DFT results

| Formula | Space group | System | Theory | Remark | Result | experiment |
|---|---|---|---|---|---|---|
| PdTaNbSe6 | Cm | two-dimensional crystal, 1L | DFT (r2SCAN) | doubtful: it includes the strain energy of another functional's geometry | energy of formation -0.8 eV per atom | - |
| TaNbCN | Pmm2 | neutral O_i, 32-atom supercell | DFT (r2SCAN) | - | density of states within about 0.4 eV of the Fermi level 0.426 states/eV per atom | - |
| WRh3 | P63/mmc | neutral N_i, (0001)-oriented, in-plane biaxial strain of +1%, supercell size 24 atoms | DFT-PBE | - | largest shift of a host atom 0.133 Å | - |
| FeNbTe3 | P21/m | two-dimensional crystal, 1L | PBE+D3(BJ) | - | energy of formation -0.2 eV per atom | - |
| NaCl-type YS | - | (001) facet, slab thickness = 5.5 Å | DFT (r2SCAN) | - | work function 2.6 eV | - |
| MnSb2Se4 | C2/m | Ti substituting for Sb (5-fold site), 12.5% Ti | rev-vdW-DF2 | - | mean distance from the doped site to its 5 nearest neighbours 2.643 Å; change in volume per atom -3.609 % | - |
| rock-salt NbC | Fm-3m | (001) surface, 8.9 Å film | DFT (LDA) | - | mean distance to the nearest neighbour 2.123 Å; distance between the film's outermost nuclei 6.705 Å; shortest distance between two atoms 2.031 Å | - |
| ZrPtS4 | Imma | - | DFT-PBE | - | bulk modulus 37 GPa | - |
| TaW2MoSi8 | P2/m | - | LAK | - | density of states within about 0.4 eV of the Fermi level 0.219 states/eV per atom | - |
| Li2IrGa | F-43m | Zn substituting for Ga, 1 in 8 | PET-OMAD-S (machine-learned potential) | - | substitution energy 0.9 eV | - |
| HfZrTi2NbN5 | Imm2 | - | DFT-PBEsol | - | energy of formation -1.8 eV per atom | - |
| HfTiS2Se2 | Pm | two-dimensional crystal, 2-layer-thick film | DFT (LDA) | - | work function 5.6 eV | - |
| Pt2Pd4Si3 | Amm2 | - | DFT-PBE | doubtful: it includes the strain energy of another functional's geometry | energy of formation -0.7 eV per atom | - |
| Mn2FeGe | Ama2 | (100) surface, 8.3 Å film | rVV10 | - | density of states within about 0.2 eV of the Fermi level 1.028 states/eV per atom; spin polarisation near the Fermi level -3.98 %; largest spin moment on one atom 2.531 μB | - |
| scheelite-type HfGeO4 | - | - | MACE-MPA-0+D3(BJ) (machine-learned potential) | - | volume 10 Å³ per atom | volume 10.34 Å³/atom (diffraction) |
| Fe | Fm-3m | (111) facet, slab thickness = 9.8 Å | DFT-PBEsol | doubtful | work function 5.3 eV | Fe (Im-3m): work function 4.3 eV (single crystal, (111) face) |